{"compound": "Sc2BC2", "space_group": "Fmmm, orthorhombic", "method": "PBEsol", "theoretical energy gap [eV]": 0.0}
{"compound": "alpha-germanium selenide", "system": "isolated sheet, 3 monolayers", "lab value": "GeSe (Pnma): smallest direct gap 1.52 eV (nanostructure, 4 layers, diffuse reflectance)", "method": "PBE", "theoretical Eg (direct) [eV]": 0.903}
{"compound": "cadmium thiogallate", "space_group": "Ama2, orthorhombic", "lab value": "CdGa2S4 (I-4): hole mass 0.59 m_e (single crystal, 10 K, analysis of measured exciton spectra)", "method": "PBEsol", "direction-averaged hole mass mh (harmonic mean) [m₀]": 0.488}
{"compound": "SnSi5", "space_group": "I-4m2", "system": "In substituting for Sn, 1 in 5", "method": "PBEsol", "lattice constant a [Å]": 3.938, "length of lattice vector c [Å]": 17.13, "average distance from the dopant site to its 4 nearest neighbors [Å]": 2.540, "atomic volume change ΔΩ/Ω0 [%]": -0.117}
{"compound": "ordered Mg0.8Cd0.2O", "space_group": "Immm, orthorhombic", "method": "LDA", "V/N [Å³/atom]": 10}
{"compound": "tetragonal scheelite bismuth vanadate(001) surface", "space_group": "I4_1/a, tetragonal", "system": "t_film = 5.8 Å", "method": "PET-MAD-S 1.6+D3(BJ) (machine-learned potential)", "surface formation energy [J/m²]": 0.6}
{"compound": "SnTiCaSrO6", "space_group": "I-4, tetragonal", "method": "PBE", "V/N [Å³/atom]": 13}
{"compound": "B2 FeCo", "space_group": "Pm-3m, cubic", "system": "neutral cobalt vacancy, 32-atom supercell, Fe-rich conditions", "method": "MACE-MPA-0 (machine-learned potential)", "E_f [eV]": 1.7}
{"compound": "Al2W3Ti3C4", "space_group": "P-3m1, trigonal", "system": "substitutional tantalum impurity at the titanium site (3-fold site), 1/12 substitution", "method": "PBE", "DOS near EF (about ±0.4 eV) [states/eV per atom]": 0.363}
{"compound": "ordered CaSn0.5Ge0.5(010) surface", "space_group": "Amm2, orthorhombic", "system": "t_film = 9.3 Å", "method": "LDA", "remark": "doubtful: it includes the strain energy of another functional's geometry", "surface formation energy [J/m²]": 1.0}
{"compound": "chalcopyrite copper aluminum ditelluride(110) surface", "system": "t_film = 6.5 Å", "method": "PBE", "ionization potential [eV]": 5.1}
{"compound": "hexagonal molybdenum ditelluride", "system": "isolated sheet, 1 ML", "lab value": "MoTe2 (P63/mmc): electron affinity 4.14 eV (film, 5.6 nm, UPS valence edge combined with the Tauc gap)", "method": "rev-vdW-DF2", "CBM depth below vacuum [eV]": 4.0}
{"compound": "GeSiN2O", "space_group": "Cm, monoclinic", "system": "substitutional aluminum impurity at the silicon site, 1/6 substitution", "method": "PBE", "energy of substitution [eV]": 1.6}
{"compound": "monoclinic indium monoselenide", "system": "isolated sheet, 4 monolayers", "method": "PBE+D3(BJ)", "energy of cleavage [J/m²]": 0.5}
{"compound": "L10 AgAu", "space_group": "P4/mmm", "method": "r2SCAN+rVV10", "V/N [Å³/atom]": 17}
{"compound": "Cu3Ca2SrO6", "space_group": "P2/m, monoclinic", "system": "substitutional nitrogen impurity at the oxygen site (site 1 of 2), 1/12 substitution", "method": "PBE", "lattice constant a [Å]": 5.507, "b-axis length [Å]": 3.322, "length of lattice vector c [Å]": 8.677, "average distance from the dopant site to its 2 nearest neighbors [Å]": 1.873, "atomic volume change ΔΩ/Ω0 [%]": 0.591}
{"compound": "AgCuAl", "space_group": "Imm2", "system": "(100) surface, 6.0 Å film", "method": "PBEsol", "surface formation energy [J/m²]": 1.5}
{"compound": "NbSi2C3", "space_group": "P3m1, trigonal", "method": "revPBE", "DOS near EF (about ±0.4 eV) [states/eV per atom]": 0.367}
{"compound": "rock-salt lead telluride(001) surface", "space_group": "Fm-3m, cubic", "system": "t_film = 19.7 Å", "method": "MACE-MPA-0 (machine-learned potential)", "surface formation energy [J/m²]": 0.1}
{"compound": "Al2NiNb(100) surface", "space_group": "I-4m2, tetragonal", "system": "t_film = 9.4 Å", "method": "PBEsol", "DOS near EF (about ±0.2 eV) [states/eV per atom]": 0.801}
{"compound": "CoTiSi(010) surface", "space_group": "Pnma, orthorhombic", "system": "t_film = 3.7 Å", "method": "PBEsol", "DOS near EF (about ±0.2 eV) [states/eV per atom]": 0.862}
{"compound": "ordered In0.5Al0.375Ga0.125Sb", "space_group": "I-4m2, tetragonal", "method": "PET-MAD-S 1.6+D3(BJ) (machine-learned potential)", "ΔHf [eV per atom]": -0.2}
{"compound": "Sn3S5Se", "space_group": "Cm", "system": "As substituting for S (site 5 of 5), 20% As", "method": "LDA", "theoretical energy gap between occupied and unoccupied states [eV]": 0.000}
{"compound": "HfTiGe2Si2", "space_group": "C2", "system": "(100) surface, 8.7 Å film", "method": "PBE", "remark": "doubtful", "DOS near EF (about ±0.2 eV) [states/eV per atom]": 0.466}
{"compound": "SnAg2BaS4", "space_group": "I222, orthorhombic", "lab value": "a = 6.885, b = 7.122, c = 8.136 Å (single crystal, single-crystal X-ray diffraction, on the paper's own axes), density 5.022 g/cm³ (orthorhombic, X-ray density)", "method": "PBE", "lattice constant a [Å]": 6.851, "b-axis length [Å]": 7.366, "length of lattice vector c [Å]": 8.312, "ρ [g/cm^3]": 4.751, "mean NN distance [Å]": 2.553, "shortest interatomic distance d_min [Å]": 2.430}
{"compound": "lithium manganese phosphate(100) surface", "space_group": "I-4, tetragonal", "system": "t_film = 4.8 Å", "method": "LDA", "highest spin moment of any atom [μ_B]": 4.545}
{"compound": "MoVS4", "space_group": "P-6m2", "system": "neutral S vacancy (next to 3 V), 24-atom cell, from the pure elements", "method": "LDA", "remark": "doubtful: it includes the strain energy of another functional's geometry", "E_f [eV]": 2.1}
{"compound": "ordered Hf0.5Zr0.5N(010) surface", "space_group": "C2/m, monoclinic", "system": "t_film = 7.9 Å", "method": "r2SCAN", "WF [eV]": 4.0}
{"compound": "B6P5N", "space_group": "Cm, monoclinic", "system": "neutral phosphorus vacancy (site 3 of 3), relative to the pure elements, supercell of 36 atoms", "method": "r2SCAN", "E_f [eV]": 4.9}
{"compound": "3R-MoSSe", "space_group": "R3m", "system": "sheet, 1 layer", "method": "HSEsol", "remark": "doubtful", "CBM depth below vacuum [eV]": 4.3}
{"compound": "NiCoFe2(001) surface", "space_group": "Cmcm, orthorhombic", "system": "t_film = 6.1 Å", "method": "PET-OMat-S (machine-learned potential)", "surface formation energy [J/m²]": 2.1}
{"compound": "ordered In0.5Al0.5P0.5As0.5", "space_group": "R3m, rhombohedral", "system": "substitutional germanium impurity at the phosphorus site (next to 1 Al and 3 In), 1/8 substitution", "method": "PBE", "remark": "doubtful: the moment doesn't fit the electron count, so bands are partly filled on this k-mesh", "total magnetization of the cell [μ_B]": 0.527, "highest spin moment of any atom [μ_B]": 0.046}